First-principles data

IrNi3 [I4/mmm, tetragonal] | r²SCAN | bulk modulus 243 GPa
CMgY3 [Pm-3m, cubic] | r²SCAN | bulk modulus 70 GPa
CaIn4MgS8 [R3m, rhombohedral] | r²SCAN | bulk modulus 67 GPa
Ga2MgMnRh4 [P4/mmm, tetragonal] | r²SCAN | bulk modulus 186 GPa
In7Sc3 [C2/m, monoclinic] | r²SCAN | bulk modulus 67 GPa
ZrTi2InC [P4/mmm] | r²SCAN | bulk modulus 146 GPa
tetradymite-type Sb2SeTe2 | r2SCAN+rVV10 | bulk modulus 31 GPa [expt.: bulk modulus = 44 GPa (powder, high-pressure X-ray diffraction)]
LaNiP [I41md, tetragonal] | r²SCAN | bulk modulus 112 GPa
Bi2Pd8Sn [C2/m, monoclinic] | r²SCAN | bulk modulus 130 GPa
La2RhSn4 [Amm2, orthorhombic] | r²SCAN | bulk modulus 67 GPa
CaGe3Se4 [Pm] | r²SCAN | bulk modulus 37 GPa
Ga5SnSr5 [P-6m2, hexagonal] | r²SCAN | bulk modulus 40 GPa
Ge2Mg2Ni [C2/m, monoclinic] | r²SCAN | bulk modulus 85 GPa
Mg3Pt2 [Immm, orthorhombic] | r²SCAN | bulk modulus 100 GPa
In2N2Ti3Zr [P3m1, trigonal] | r²SCAN | bulk modulus 148 GPa
La2O4Sr [Pnma, orthorhombic] | r²SCAN | bulk modulus 86 GPa
Mn3Pt12Ti [P4/mmm, tetragonal] | r²SCAN | bulk modulus 234 GPa
Fe3Hf4Ru [P4/mmm, tetragonal] | r²SCAN | bulk modulus 170 GPa
Sr3Mg4In4 [Immm] | r²SCAN | bulk modulus 36 GPa
Ge3La2Pd4Zn [P-4m2, tetragonal] | r²SCAN | bulk modulus 115 GPa
La8NSe4S3 [R-3m] | r2SCAN+rVV10 | bulk modulus 82 GPa
Sr3N2 [R-3c] | r²SCAN | bulk modulus 58 GPa
CSe2V2 [P-3m1, trigonal] | r2SCAN+rVV10 | bulk modulus 69 GPa
CI2N2Sr2 [C2/m, monoclinic] | r2SCAN+rVV10 | bulk modulus 17 GPa